Within DFT-PBE, BaCoSO (Cmcm, orthorhombic) (+2% isotropic strain within the (100) plane) is found to have an a-axis length of 3.925 Å, a b of 12.95 Å, a unit-cell edge length c of 6.257 Å, a density ρ of 5.104 g/cc, an average nearest-neighbour interatomic distance of 2.281 Å and a shortest Ba–X distance (X in the first shell) of 2.945 Å. Measurements on BaCoSO (Cmcm) find a = 3.988, b = 12.755, c = 6.107 Å (X-ray powder diffraction, on the paper's own axes).